Ba4BiSb(100) surface (I4mm) (10.7 Å thick) was studied in PBE, where its mean nearest-neighbor separation equals 3.545 angstrom, its separation of the film's two opposite outermost atomic planes equals 9.800 angstrom and its minimum distance between any two atoms equals 3.387 angstrom.
Experimentally, Al2O3 (phase not stated) has a formation enthalpy of -1676 kJ/mol (298.15 K). Al2O3 (Pbcn) was studied in PBE, where its formation energy equals -2.89 eV/atom.
YSc3In2N6 (C2/m) was studied in PBEsol, where its formation energy equals -1.24 eV/atom.
BaSrLiReO6 (F-43m) was studied in HSE06@PBE, where its calculated bandgap equals 3.35 eV.
Ga2AlN3(010) surface (Imm2) (4.8 Å thick) was studied in r²SCAN, where its ionization potential (IP) equals 5.60 eV.
A (110) film of GaP (~8 Å thick) was studied in HSE06, where its electron affinity (EA) equals 3.92 eV.
CuPt-ordered InGaAs2 (R3m) was studied in PBE, where its formation energy equals -0.27 eV/atom.
Mg2YLu3 (C2) was studied in PET-MAD-S 1.6 (machine-learned potential), where its highest Gamma-point phonon wavenumber of the calculated cell equals 208.6 cm⁻¹ and its ΔE_mix vs. R32 MgY2 and R32 MgLu2 equals 9.647 meV/atom.
In the lab, Ba3Zn2As4 (C2/m) shows a = 16.916, b = 4.497, c = 7.225 Å (single crystal, single-crystal X-ray diffraction, on the paper's own axes). Ba3Zn2As4 (C2/m) was studied in PBE, where its length of lattice vector a equals 17.02 angstrom, its lattice parameter b equals 4.523 angstrom, its cell parameter along the c axis equals 7.296 angstrom, its volumetric mass density equals 5.414 g/cm3, its mean nearest-neighbor separation equals 2.821 angstrom and its conventional unit-cell parameter β equals 113.1 °.
Experimentally, WSSe (P3m1) has an optical gap of 1.84 eV (film, 1 layer, photoluminescence band centre). A sheet of WSSe (Cm) (1L nanosheet) was studied in r2SCAN+rVV10, where its calculated bandgap equals 1.82 eV.
When undoped AlP (zincblende, F-43m) is measured, the band gap is 2.43 eV (300 K, indirect). A neutral phosphorus vacancy in wurtzite AlP (supercell of 36 atoms) was studied in HSE06 (remark: doubtful), where its calculated largest gap near E_F equals 1.693 eV and its total magnetization of the cell equals 1 Bohr magnetons.
The (11-20) surface of KNaGe7 (P3m1) (6.3 Å film) was studied in LDA (remark: doubtful: it includes the strain energy of another functional's geometry), where its surface energy per unit area equals 0.47 J/m2.